## ordered CdSe0.4Te0.6 (space group I-4m2), 2 GPa
GGA-PBE results
CBM effective mass: 0.06 m₀

## PdMg (space group P4/mmm)
GGA-PBEsol results
K0: 107 GPa

## wurtzite InSb (space group P63mc)
PBE0 results
remark: doubtful: differences from other cells or methods may come from unequal k-meshes, smearings or other settings
theoretical direct band gap: 1.356 eV
experimental value: InSb (zinc blende, F-43m): band gap 0.24 eV

## FeCoPtNi (space group Pmmm)
GGA-PBE results
cell volume per atom: 13 A^3/atom